DFT (PBE) run on LaMo6Se8 (R-3) finished: mass density = 6.99 g/cm^3, energy above the lowest-energy combination of other phases = 25 meV per atom, E_coh = 4.96 eV atom⁻¹, DOS(E_F) = 0.61 per eV per atom
DFT (r2SCAN) run on BaBe(PO4)F (Cc, monoclinic) finished: ΔH_f = -3.18 eV atom⁻¹
r2SCANh run on NaN3 (R-3m) finished: theoretical band gap = 5.29 eV
DFT (r2SCAN) run on Sr3W2O9 (R-3m, rhombohedral) finished: ΔH_f = -2.91 eV atom⁻¹
r2SCAN+U run on CrVF5 (C2/c, monoclinic) finished: average volume per atom = 13.1 Å³/atom
DFT (r2SCAN) run on LiBi3O4Cl2 (Amm2, orthorhombic) finished: average volume per atom = 18.1 Å³/atom
r2SCAN+U run on NaMnCl4 (Fdd2, orthorhombic) finished: ΔH_f = -1.50 eV atom⁻¹
DFT (r2SCAN) run on Li4Mg12ZrAl12 (I-43m) finished: theoretical band gap = 0.00 eV
DFT (PBE) run on BaRu5P3 (Cmcm) finished: average volume per atom = 16.4 Å³/atom
r2SCAN+rVV10 run on NbSbO4 (Pna2_1, orthorhombic) finished: average volume per atom = 13.4 Å³/atom; vs measured: volume 13.47 Å³/atom (diffraction)
G0W0 with the Bethe-Salpeter equation (from r2SCAN) run on SiPN3 (P21) finished: G0W0-BSE energy of the first direct exciton = 6.16 eV, theoretical binding energy of the exciton associated with the optical gap = 0.65 eV
hybrid DFT (HSE06) run on Cs2TeI4 (P4/mmm, tetragonal) finished: theoretical lowest direct bandgap = 1.98 eV
DFT (r2SCAN) run on Mn3Zn3GeAs2 (Amm2) finished: mass density = 6.42 g/cm^3, energy above the lowest-energy combination of other phases = 195 meV per atom, E_coh = 2.68 eV atom⁻¹, DOS(E_F) = 0.38 per eV per atom
DFT (r2SCAN) run on CsLi2W3O9 (P6/mmm, hexagonal) (remark: the magnetic order is undecided) finished: largest local moment = 0.18 μ_B, net magnetization = 0.00 T, magnitude of the spin polarisation P at the Fermi energy = 0.0 %, ferromagnetic stabilization energy relative to the lowest competing magnetic order = -1 meV per magnetic atom
DFT (r2SCAN) run on GaBP2O8 (P3_221, trigonal) finished: mass density = 3.38 g/cm^3, energy above the lowest-energy combination of other phases = 39 meV per atom, E_coh = 5.57 eV atom⁻¹
DFT (PBE) run on TaRuB (Pmma, orthorhombic) finished: rigidity modulus = 147.6 GPa, elastic modulus = 379 GPa